DFT results

crystal  space group  system  functional  remark  result  lab value
ScIrCu  Cmcm  -  r²SCAN+D3(BJ)-ATM  -  N(E) within ~0.2 eV of E_F 0.480 states/eV per atom  -
iron monoaluminide  Pm-3m  -  r²SCAN+SOC  -  N(E) within ~0.2 eV of E_F 1.066 states/eV per atom; highest spin moment of any atom 0.896 μ_B; largest magnitude of the atomic orbital moment μ_L 0.046 μ_B  ordered moment = 0 μB (for Fe)
Ba2Zn4Al2SiGe  Amm2  uniaxial strain ε = -0.75% along [001]  DFT (r2SCAN)  -  N(E) within ~0.2 eV of E_F 0.358 states/eV per atom; E_strained − E_unstrained 0.193 meV per atom; uniaxial stress (tension positive) -0.508 GPa  -
Hf4AuGeN2  P-6m2  -  OFR2  -  N(E) within ~0.2 eV of E_F 0.360 states/eV per atom  -
LaMg2Zn2  C2/m  -  hybrid DFT (HSE06)  doubtful: it relaxed to a cell whose proportions differ from the given one's by over 8%  N(E) within ~0.2 eV of E_F 0.677 states/eV per atom  -
MnP-type palladium monosilicide  Pnma  -2.4% (100) biaxial strain  LAK  -  N(E) within ~0.2 eV of E_F 0.261 states/eV per atom  -
B19 MoIr  Pmma  -3% uniaxial strain along [001]  DFT (LDA)  -  N(E) within ~0.2 eV of E_F 0.628 states/eV per atom; average v_F 6.148 10⁵ m/s; uniaxial stress (tension positive) -17.45 GPa  -
niobium disilicide  Cmcm  -  rVV10  -  N(E) within ~0.2 eV of E_F 0.436 states/eV per atom  -
LuCuAl  P63mc  lattice parameters set to LuCuSn values  DFT (LDA)  -  N(E) within ~0.2 eV of E_F 0.622 states/eV per atom  -
HfTiSi  P4/nmm  +2.4% strain along the [110] axis, no transverse cell relaxation  DFT (LDA)  -  N(E) within ~0.2 eV of E_F 0.803 states/eV per atom; E_strained − E_unstrained 7.146 meV per atom; uniaxial stress (tension positive) 6.074 GPa  -
MgRhAl  P-62m  -  hybrid DFT (HSE06)  -  N(E) within ~0.2 eV of E_F 0.302 states/eV per atom  -
Sc4PAs3  Cmmm  +3% strain along the [010] axis, no transverse cell relaxation  DFT (r2SCAN)  -  N(E) within ~0.2 eV of E_F 0.103 states/eV per atom; E_strained − E_unstrained 10.40 meV per atom; uniaxial stress (tension positive) 5.235 GPa  -
Ti4Ta4CrMo  P-1  -2.4% biaxial strain in the (001) plane  DFT-PBEsol  -  N(E) within ~0.2 eV of E_F 1.276 states/eV per atom; E_strained − E_unstrained 15.77 meV per atom; average in-plane stress (σ_xx + σ_yy)/2 (tensile > 0) -6.556 GPa  -
ZrGa2Al  P4/mmm  -  DFT-PBEsol  -  N(E) within ~0.2 eV of E_F 0.462 states/eV per atom; VRH shear modulus G 45.64 GPa; E_VRH 119.8 GPa; elastic modulus C11 144.0 GPa; elastic modulus C12 85.25 GPa; elastic modulus C13 81.55 GPa  -
Au2NiIn  I-4m2  lattice parameters set to Au2AgIn values  DFT (r2SCAN)  -  N(E) within ~0.2 eV of E_F 0.460 states/eV per atom; average v_F 6.910 10⁵ m/s; highest spin moment of any atom 0.000 μ_B; unscreened plasma energy averaged over polarisation directions 5.922 eV; bare in-plane plasma frequency ω_p,ab 5.241 eV; bare c-axis plasma frequency ω_p,c 7.092 eV  -
MgLaSn  I4/mmm  -  DFT-PBEsol  -  N(E) within ~0.2 eV of E_F 0.536 states/eV per atom; VRH shear modulus G 33.83 GPa; E_VRH 84.14 GPa; elastic modulus C11 97.34 GPa; elastic modulus C12 50.90 GPa; elastic modulus C13 21.06 GPa  -
Ta2NbWRu2  Cmmm  -  DFT-PBEsol  -  N(E) within ~0.2 eV of E_F 0.712 states/eV per atom; VRH shear modulus G 105.1 GPa; E_VRH 278.8 GPa; Poisson's ratio from the Hill-averaged bulk and shear moduli 0.326; longitudinal acoustic velocity (polycrystalline average) 5.258 km s⁻¹; S-wave velocity of the polycrystalline material 2.672 km s⁻¹  -
H-phase Ti2AlN  -  -  HLE17  -  N(E) within ~0.2 eV of E_F 0.517 states/eV per atom  -
Sr2InSi  Amm2  -  r²SCAN-L  -  N(E) within ~0.2 eV of E_F 0.336 states/eV per atom; average v_F 3.913 10⁵ m/s  -
PtAg  Pm-3m  -  BEEF-vdW  -  N(E) within ~0.2 eV of E_F 1.219 states/eV per atom; average v_F 3.069 10⁵ m/s  -
InZrAg  P63/mmc  lattice parameters set to MgZrAg values  WC  -  N(E) within ~0.2 eV of E_F 0.752 states/eV per atom  -
LaScSb  I4/mmm  -  LAK  -  N(E) within ~0.2 eV of E_F 1.225 states/eV per atom  -
LaScPt2  Amm2  lattice parameters set to LaYPt2 values  HISS  -  N(E) within ~0.2 eV of E_F 0.544 states/eV per atom; average v_F 4.729 10⁵ m/s  -
CaCu2Al  R-3m  -  MN12-L  -  N(E) within ~0.2 eV of E_F 0.411 states/eV per atom; average v_F 7.580 10⁵ m/s  -
PtPdSi4  P4/mmm  10 GPa  r²SCAN+SOC  -  N(E) within ~0.2 eV of E_F 0.205 states/eV per atom  -
BaSrAuGe  R3m  lattice parameters set to BaSrCuGe values  r²SCAN+SOC  -  N(E) within ~0.2 eV of E_F 0.640 states/eV per atom; average v_F 3.671 10⁵ m/s  -
MgMo2Si2  P4/mbm  -  optB88-vdW  -  N(E) within ~0.2 eV of E_F 0.234 states/eV per atom  -
HfPtSi  Imm2  -  DFT-PBEsol  -  N(E) within ~0.2 eV of E_F 0.501 states/eV per atom; VRH shear modulus G 87.70 GPa; E_VRH 229.3 GPa; structural energy difference relative to the F-43m form -60.12 meV per atom; Poisson's ratio from the Hill-averaged bulk and shear moduli 0.307; longitudinal acoustic velocity (polycrystalline average) 4.792 km s⁻¹  -
SrRh2P2  I4/mmm  -  WC  -  N(E) within ~0.2 eV of E_F 0.585 states/eV per atom  -
WMoRu3Ag3  Amm2  -  HISS  -  N(E) within ~0.2 eV of E_F 0.374 states/eV per atom  -
LuO3  Cmcm  -2% (001) biaxial strain  TM  -  N(E) within ~0.2 eV of E_F 1.040 states/eV per atom  -
MgZr2Si  P4/mmm  -  hybrid DFT (HSE06)  -  N(E) within ~0.2 eV of E_F 0.655 states/eV per atom; average v_F 4.298 10⁵ m/s; VRH shear modulus G 50.32 GPa; E_VRH 129.6 GPa; elastic modulus C11 149.1 GPa; elastic modulus C12 77.62 GPa  -